Computed values

rigid-ion Morse (force field) run on delafossite CuAlO2 [R-3m], -0.8% biaxial strain in the (0001) plane finished: energy relative to the unstrained cell = 1.560 meV/atom, mean in-plane stress, positive in tension = -3.230 GPa
WC run on Co2TaCu [P4/mmm, #123] (remark: doubtful: it includes the strain energy of another functional's geometry) finished: formation energy = -0.09 eV/atom
GGA-PBEsol run on GaTi3N4 [P3m1, #156] finished: volume = 11.8 Å³/atom
AM05 run on ZnCdMg2O4 [Pm, #6] finished: lowest optical phonon at the zone centre (negative if imaginary) = 76.79 cm⁻¹
r²SCAN run on AgAuMn2F6 [P-1] finished: largest spin moment on one atom = 4.610 μB
GGA-PBE run on Cd2SeTe [R3m], +1% biaxial strain in the (0001) plane finished: strain normal to the (0001) plane = -0.780 %
HSE06@PBE run on AgKCsSbCl6 [F-43m, #216] finished: calculated smallest direct gap = 3.323 eV
SevenNet-0 (machine-learned potential) run on Al3CoNbTi [Amm2, #38] (remark: doubtful: it relaxed to a cell whose proportions differ from the given one's by over 8%) finished: bulk modulus = 150 GPa
GLLB-SC run on TiSnSr2O6 [Fm-3m, #225], at 10 GPa (remark: doubtful) finished: hole mass (harmonic mean over directions) = 1.565 m_e
GGA-PBE run on Li3Sb [Fm-3m, #225], -2.4% biaxial strain in the (111) plane finished: hole mass (harmonic mean over directions) = 0.286 m_e, energy relative to the unstrained cell = 7.001 meV/atom, mean in-plane stress, positive in tension = -2.621 GPa
PET-MAD-S 1.6 (machine-learned potential) run on WTiC [P3m1, #156] (remark: without LO-TO splitting) finished: highest zone-center phonon = 667 cm-1
RPBE run on HgCdSe2 [P-4m2, #115] finished: lowest optical phonon at the zone centre (negative if imaginary) = 28.99 cm⁻¹
GGA-PBEsol run on MoTi2ZrN4 [P4/mmm, #123] finished: density of states within about 0.2 eV of the Fermi level = 0.499 states/eV per atom
LAK run on NiPdGe2 [P2_1/m, #11], -1.5% uniaxial strain along [010] finished: density of states within about 0.2 eV of the Fermi level = 0.326 states/eV per atom
r²SCAN+rVV10 run on romarchite (SnO), +1.6% biaxial strain in the (001) plane finished: calculated smallest direct gap = 2.117 eV [experimental value: unstrained SnO (P4/nmm): smallest direct gap = 2.27 eV]
HSE06@PBE run on Au3KS2 [C2/m, #12], -1.5% biaxial strain in the (001) plane finished: calculated smallest direct gap = 2.091 eV
DFT-LDA run on ThCr2Si2-type Pd2LaAs2, -2% biaxial strain in the (001) plane finished: strain normal to the (001) plane = 2.620 %
GGA-PBEsol run on YRbTe2 [P6_3/mmc, #194] finished: lowest optical phonon at the zone centre (negative if imaginary) = 29.76 cm⁻¹
optB88-vdW run on MoNbTi2O8 [C2/m], at 2 GPa finished: volume = 11.1 Å³/atom
GGA-PBEsol run on BiCuS2 [P3m1, #156], at 6 GPa finished: change in volume = -8.102 %
MACE-MPA-0+D3(BJ) (machine-learned potential) run on rock-salt CaTe [Fm-3m] finished: volume = 31.1 Å³/atom [experimental value: volume = 31.93 Å³/atom (diffraction)]
EAM (force field) run on L10 FePd finished: elastic constant C44 = 85.22 GPa, Poisson's ratio (Hill average) = 0.357, longitudinal speed of sound in a polycrystal = 4.971 km/s, transverse speed of sound in a polycrystal = 2.346 km/s, elastic Debye temperature = 331.3 K
MS2 run on RuWCN [Pmm2] finished: magnetic moment = 0.10 μB/atom
GGA-PBEsol run on AlInN2 [P4/mmm], at 3 GPa finished: calculated smallest direct gap = 2.293 eV [experimental value: Al0.5In0.5N (alloy, wurtzite, P63mc): optical gap = 2.56 eV (film, sputtered on sapphire, degenerate n-type 10^20-10^21 cm-3, Burstein-Moss shifted)]